Calculated properties

- CsPbBr3 (R-3c, no. 167): SCAN+rVV10 cell volume per atom 39.7 Å³ per atom; vs experiment: CsPbBr3 (Pnma): volume 39.66 Å³/atom (293 K, diffraction)
- In2PSb (C2/m, no. 12): DFT-LDA cell volume per atom 23.4 Å³ per atom
- FrGaO2 (I-42d, no. 122), -3.6% (001) biaxial strain: PET-MAD-S 1.6 (machine-learned potential) cell volume per atom 18.5 Å³ per atom
- Sn3SiGe4 (Amm2, no. 38): PET-MAD-S 1.6 (machine-learned potential) cell volume per atom 27.1 Å³ per atom
- WNi3In2 (P4/mmm, no. 123): SevenNet-0 (machine-learned potential) (remark: doubtful: it relaxed to a cell whose proportions differ from the given one's by over 8%) cell volume per atom 15.1 Å³ per atom
- NbWSSe3 (P3m1, no. 156), -1.6% (0001) biaxial strain: r2SCAN+D3(BJ) cell volume per atom 20.1 Å³ per atom
- L12 Pd3Cu: EAM (force field) cell volume per atom 14.1 Å³ per atom
- AlAsO4 (P2_1, no. 4): r2SCAN meta-GGA cell volume per atom 16.4 Å³ per atom; vs experiment: AlAsO4 (P3121): volume 13.66 Å³/atom (diffraction)
- In2Ga2AlAs4P (Cm, no. 8): DFT (PBEsol) cell volume per atom 24.2 Å³ per atom
- MgCdZn2S4 (I-42m, no. 121), under uniaxial strain of -1.5% in the [110] direction: r2SCAN meta-GGA cell volume per atom 21.6 Å³ per atom
- MgSc2O4 (Cmcm): MACE-MPA-0 (machine-learned potential) cell volume per atom 11.2 Å³ per atom
- K2CoO2F (P-3m1): HSE06 hybrid DFT cell volume per atom 12.5 Å³ per atom
- CdHgS2 (I-42d): HISS cell volume per atom 25.2 Å³ per atom
- ilmenite-type ZnMnO3: SevenNet-0 (machine-learned potential) cell volume per atom 10.3 Å³ per atom
- ZrIn6 (Fm-3m): MS-PBEl cell volume per atom 25.3 Å³ per atom
- K4Cu4SeS3 (Imm2, no. 44), +1.2% (010) biaxial strain: DFT (PBEsol) cell volume per atom 22.0 Å³ per atom